DFT-r2SCAN predicts that CrB-type NbB has an average volume per atom of 11.4 Å3/atom. Measurements on it find a volume of 11.39 Å³/atom (diffraction).